MnHP2O7 (P21/c): theory against experiment

Volume
- calculated, r2SCAN+U: 11.21 Å³/atom
- lab: 11.04 Å³/atom (diffraction)